Calculated properties

Na2LiN3O6 (space group Imm2, No. 44), (010) face, 15.4 Å film by HSE06@PBE -> conduction band minimum below the vacuum level 2.19 eV
hexagonal close-packed Rh, (10-11) face, 6.2 Å film by RPBE -> density of states within about 0.2 eV of the Fermi energy 1.785 states/eV per atom
InP, (110) face, 10.4 Å film by r²SCAN -> ionization energy 5.41 eV [experiment: ionisation energy = 5.77 eV (single crystal, (110) face, 1x1 surface)]
Au2AgSn (space group P-6m2) by MACE-MPA-0 (machine-learned potential) (remark: without LO-TO splitting) -> maximum zone-center phonon frequency (no LO-TO splitting) 146 1/cm
wurtzite InSb (space group P63mc, No. 186) by LDA -> unit-cell parameter a 4.556 angstrom, lattice parameter c 7.499 angstrom, mass density 5.829 g/cm3, mean NN distance 2.795 angstrom, shortest interatomic distance d_min 2.795 angstrom [experiment: InSb (P63mc): a = 4.571, c = 7.522 Å (nanostructure, X-ray diffraction); InSb (zincblende, F-43m): density = 5.7751 g/cm³ (300 K)]
L10 PdAu by PBE (remark: doubtful) -> density of states within about 0.2 eV of the Fermi energy 0.646 states/eV per atom
Cd4Zn3HgSe8 (space group Cm, No. 8) by HSE06 (remark: doubtful: it includes the strain energy of another functional's geometry) -> enthalpy of mixing ΔH_mix from the Pmn21 end members CdHgSe2 and CdZnSe2 3.035 meV per atom
O1-CoO2 (space group P-3m1) by r²SCAN+D3(BJ) -> unit-cell parameter a 2.782 angstrom, lattice parameter c 4.276 angstrom [experiment: a = 2.822, c = 4.29 Å (powder, in situ X-ray diffraction)]
YAl3N4 (space group I4/mmm, No. 139) by MACE-MPA-0+D3(BJ) (machine-learned potential) -> formation enthalpy -1.20 eV/atom
KYF4 (space group R-3m, No. 166), (11-20) face, 4.0 Å film by rev-vdW-DF2 -> computed band gap 6.24 eV
La2Sb (space group I4/mmm), (100) surface, 6.9 Å film by PBEsol -> mean NN distance 3.256 angstrom, vertical distance between the film's topmost and bottommost nuclei 5.776 angstrom, shortest interatomic distance d_min 3.221 angstrom
AuAlS3 (space group Cc, No. 9) by PET-OMat-S (machine-learned potential) -> formation enthalpy -0.40 eV/atom